Calculated properties

Q: What does r²SCAN+rVV10 give for CsBa2LaS4 (Cmmm)?
A: The magnetic moment is 0.00 Bohr magnetons per atom.

Task: estimate the HSEsol result for AsCdRb (P-6m2).
Answer: magnetic moment 0.00 Bohr magnetons per atom

Q: What does r²SCAN+U give for cubic double perovskite CrO6RuSr2?
A: The mass density is 5.98 g/cm3 and the energy relative to competing phases is -67 meV per atom.

Q: What does DFT-PBE give for La3MnN4O (I4/mcm)?
A: The mass density is 6.86 g/cm3, the energy relative to competing phases is -35 meV per atom, the E_coh per atom is 6.03 eV atom⁻¹ and the total DOS at the Fermi energy is 0.11 per eV per atom.

Task: estimate the r²SCAN+rVV10 result for KMgH3 (Pm-3m).
Answer: mass density 1.75 g/cm3, energy relative to competing phases -19 meV per atom and E_coh per atom 2.33 eV atom⁻¹

Q: What does DFT-r2SCAN give for F6HgSr2 (I4/mmm)?
A: The E_f is -3.36 eV atom⁻¹.

Task: estimate the DFT-r2SCAN result for CrLa2N6Re (Fm-3m) (no spin).
Answer: shear modulus 113 GPa and E-modulus 294 GPa

Task: estimate the r²SCAN+U result for Fe3Mg3O8 (C2/m) (remark: the magnetic order is undecided).
Answer: largest site-resolved magnetic moment 3.95 Bohr magnetons, net magnetization 1.09 T, magnitude of the spin polarisation P at the Fermi energy 100 % and E(lowest non-FM order) − E(FM) 0.0 meV per magnetic atom

Q: What does PBE+U give for F6MnPo (Fm-3m)?
A: The atomic volume is 19.9 Å³/atom.

Task: estimate the r²SCANh result for LuO2Tl (R-3m).
Answer: calculated band gap E_g 1.92 eV

Task: estimate the DFT-r2SCAN result for zinc blende chromium nitride.
Answer: magnetic moment 1.06 Bohr magnetons per atom

Q: What does DFT-r2SCAN give for Ba3GeO9Si2 (Amm2)?
A: The calculated smallest valence-to-conduction band separation at the same k-point is 4.31 eV.

Task: estimate the DFT-PBE result for NbNi8 (I4/mmm).
Answer: largest site-resolved magnetic moment 0.23 Bohr magnetons, net magnetization 0.14 T, magnitude of the spin polarisation P at the Fermi energy 46 % and E(lowest non-FM order) − E(FM) 1 meV per magnetic atom

Task: estimate the r²SCAN+U result for Cr4K3O12 (R3).
Answer: magnetic moment 0.00 Bohr magnetons per atom

Q: What does DFT-r2SCAN give for rubidium lead fluoride (RbPbF3) (R3c)?
A: The mass density is 5.66 g/cm3 and the E_coh per atom is 3.93 eV atom⁻¹.

Task: estimate the r²SCAN+U result for LiNi3O6 (R3).
Answer: mass density 5.19 g/cm3

Task: estimate the DFT-r2SCAN result for Co8Ge3Mn5 (R-3m).
Answer: atomic volume 11.5 Å³/atom

Task: estimate the GW (G0W0@r²SCAN) result for AuP2ScSe6 (P-31c) (start: r²SCAN).
Answer: calculated band gap E_g 2.11 eV

In experiments on LiMnO2 (Pmmn), the ordered moment is 3.69 μB (for Mn, at 11 K, by neutron diffraction, on a powder).
Q: What does DFT-PBE give for orthorhombic lithium manganese(III) oxide?
A: The largest site-resolved magnetic moment is 3.01 Bohr magnetons, the net magnetization is 0.00 T and the E(lowest non-FM order) − E(FM) is -187 meV per magnetic atom.

Q: What does PET-MAD corrected by r²SCAN, by classical dynamics give for BeO6V2 (P4_32_12)?
A: The mean linear thermal expansivity α in the range 300–800 K is 18.8 10⁻⁶/K.

As measured, AlF3 (R-3c) has a cohesive energy of 510 kcal/mol, or 5.53 eV per atom (298 K). As measured, AlF3 (trigonal, R-3c) has a density of 3.1 g/cm³.
Task: estimate the DFT-r2SCAN result for eta-aluminum fluoride.
Answer: mass density 2.50 g/cm3, energy relative to competing phases 20 meV per atom and E_coh per atom 5.41 eV atom⁻¹

Q: What does DFT-r2SCAN give for ScVAl4 (F-43m)?
A: The E_f is -0.29 eV atom⁻¹.

Task: estimate the DFT-r2SCAN result for CCo3Li (Pm-3m).
Answer: E_f 0.14 eV atom⁻¹

Task: estimate the DFT-r2SCAN result for Ba3Pt3F16 (P-1).
Answer: E_f -2.68 eV atom⁻¹

Task: estimate the DFT-r2SCAN result for Mn2BC2 (I4/mmm).
Answer: mass density 3.66 g/cm3, E_coh per atom 5.40 eV atom⁻¹ and total DOS at the Fermi energy 0.146 per eV per atom

Task: estimate the DFT-PBE result for CeYS2 (R-3m).
Answer: K_0 85 GPa

Q: What does DFT-PBE give for Ag2Ba2Te2S (R-3m)?
A: The atomic volume is 32.2 Å³/atom.

Task: estimate the DFT-PBE result for beta-cristobalite aluminum phosphate.
Answer: calculated smallest valence-to-conduction band separation at the same k-point 5.33 eV

Task: estimate the DFT-r2SCAN result for AlNi6Ti (P-6m2).
Answer: magnetic moment 0.00 Bohr magnetons per atom

Experiment gives MnCl2 (R-3m) a cohesive energy of 3.5 eV per atom (heats of formation). Experiment gives MnCl2 (scacchite, R-3m) a density of 2.977 g/cm³ (298 K, specific gravity).
Task: estimate the DFT-PBE result for manganese(II) chloride (MnCl2) (P2/m).
Answer: mass density 3.04 g/cm3, energy relative to competing phases 22 meV per atom and E_coh per atom 3.35 eV atom⁻¹

Q: What does r²SCAN+U give for FeO6Pd2 (P2) (remark: the magnetic order is undecided)?
A: The magnetic moment is 0.11 Bohr magnetons per atom.

Task: estimate the DFT-r2SCAN result for LiCuO2 (P3m1).
Answer: atomic volume 8.6 Å³/atom